When HgCoC4N4Se4 (I-4) is calculated with DFT (r2SCAN), the largest atomic spin magnetic moment is 2.479 μ_B.

We ran TASK on FeAc<sub>2</sub>LiO<sub>6</sub> (No. 225) (remark: not the ground state) and found that its largest atomic spin magnetic moment is 2.807 μ_B.

When MoNb<sub>2</sub>Se<sub>4</sub>Te<sub>2</sub> (No. 156) is calculated with DFT (LDA) (remark: doubtful: a missing or small moment may come from starting with too little spin, or none), the largest atomic spin magnetic moment is 0.000 μ_B.

When MnC4N6 (No. 136) is calculated with vdW-DF2 (remark: not the ground state), the largest atomic spin magnetic moment is 4.435 μ_B. In the lab, MnC4N6 (Pnnm) shows an ordered moment of 4.61 μB (for Mn, neutron powder diffraction).